| formula | space group | experiment | theory | remark | net spin moment [Bohr magnetons per atom] |
|---|---|---|---|---|---|
| cubic CoSe2 | - | - | BEEF-vdW | - | 0.3 |
| C15 Zn2Hf | Fd-3m, #227 | - | revTPSS | - | 0.2 |
| austenitic GaMnNi2 | - | saturation moment per atom 1.05 μB | rVV10 | - | 1.0 |
| full-Heusler SnVNi2 | - | - | r2SCAN+D4 | in its own antiferromagnetic order | 0.0 |
| CrSc3O6 | R-3, #148 | - | vdW-DF2 | - | 0.3 |
| cubic EuF2 | - | - | HSE06+D3 | in its own antiferromagnetic order | 0.0 |
| tetragonal RhTi | - | - | vdW-DF3-opt2 | - | 0.0 |
| GaHfPd2 | Fm-3m, #225 | - | r2SCAN-L | - | 0.0 |
| rutile-type CoF2 | - | - | vdW-DF2 | in its own antiferromagnetic order | 0.0 |
| ilmenite-type TiNiO3 | - | saturation moment per atom 0.446 μB (in a saturating field, 1.5 K, pulsed-field magnetisation) | PBE+D3 | D3 may have made this false; in its own antiferromagnetic order | 0.0 |
| trirutile CoSb2O6 | - | - | BEEF-vdW | in its own antiferromagnetic order | 0.0 |
| filled skutterudite Fe4CeP12 | Im-3, #204 | - | PBE | - | 0.0 |
| monoclinic CrCl3 | - | CrCl3 (rhombohedral low-temperature phase, R-3): saturation moment per atom 0.75 μB (in a saturating field, 2 K, magnetization) | PBE0 | - | 0.8 |
| hcp Y | P63/mmc | - | r2SCAN+rVV10 | - | 0.7 |
| W5Si3-type Cr5Si3 | - | - | vdW-DF2 | - | 0.0 |
| pyrite-type NiS2 | - | - | PBE0 | in its own antiferromagnetic order | 0.0 |
| Heusler AlTiCo2 | Fm-3m, #225 | saturation moment per atom 0.177 μB (L2_1) | r2SCAN+D4 | in its own antiferromagnetic order | 0.0 |
| spinel CdFe2O4 | Fd-3m | - | HSE06 | in its own antiferromagnetic order | 0.0 |
| olivine Co2SiO4 | - | - | HSEsol | - | 0.2 |
| inverse spinel Fe2CuO4 | Imma, #74 | Fe2CuO4 (spinel): saturation moment per atom 0.186 μB | PBEsol | - | 0.1 |
| marcasite-type CrSb2 | - | CrSb2 (I4/mcm): saturation moment per atom 0.4 μB (saturation moment) | rVV10 | in its own antiferromagnetic order | 0.0 |
| BiCu3O8Se2Cl | Pmmn, #59 | - | PBE | in its own antiferromagnetic order | 0.0 |
| CdI2-type TiCl2 | - | - | r2SCAN+D4 | in its own antiferromagnetic order | 0.0 |
| Pd2MnSn | Fm-3m | saturation moment per atom 1.05 μB | HSE06 | - | 1.1 |
| UO | Fm-3m, #225 | - | LDA | - | 0.9 |
| perovskite NiKF3 | Pm-3m, #221 | - | rVV10 | in its own antiferromagnetic order | 0.0 |
| rhombohedral BiFeO3 | R3c | BiFeO3 (perovskite): saturation moment per atom 0.01 μB (in a saturating field, 5 K, weak ferromagnetism of canted antiferromagnet, epitaxial film, SQUID magnetometry) | r2SCAN0 | in its own antiferromagnetic order | 0.0 |
| Co2VGa | Fm-3m | saturation moment per atom 0.48 μB (L2_1 Heusler) | rVV10 | - | 0.5 |
| Pt | Fm-3m | - | B3LYP | - | 0.5 |
| delta-VN | - | - | r2SCAN+rVV10 | in its own antiferromagnetic order | 0.0 |
| perovskite TiYO3 | - | saturation moment per atom 0.168 μB (orthorhombic GdFeO3-type perovskite, single crystal, 5 K, SQUID magnetometry) | revPBE | - | 0.2 |
| CrB | Cmcm, #63 | - | revTPSS | - | 0.0 |